DFT results

[PBEsol+D3(BJ)] trigonal Se, +1.6% isotropic strain within the (10-10) plane: average volume per atom = 22.6 Å3/atom; vs lab value: unstrained Se (P3221): volume = 27.10 Å³/atom (diffraction)